Formula; Space group; Case; Method; Result; experiment
HfSiC₂; No. 115; +2% biaxial strain in the (001) plane; PBEsol; "Voigt–Reuss–Hill shear modulus 45.74 GPa; VRH-averaged elastic modulus E 125.3 GPa; stiffness matrix element C11 285.6 GPa; stiffness matrix element C12 70.16 GPa; stiffness matrix element C13 126.1 GPa; stiffness matrix element C33 230.6 GPa"; -
α-germanium monotelluride; -; +1.6% biaxial strain in the (0001) plane; PBEsol; "Voigt–Reuss–Hill shear modulus 23.04 GPa; VRH-averaged elastic modulus E 58.26 GPa; stiffness matrix element C11 98.48 GPa; stiffness matrix element C12 15.25 GPa; stiffness matrix element C13 24.37 GPa"; unstrained GeTe (R3m): shear modulus 20 GPa (resonant ultrasound spectroscopy at room temperature), Young's modulus 50.9 GPa (resonant ultrasound spectroscopy at room temperature)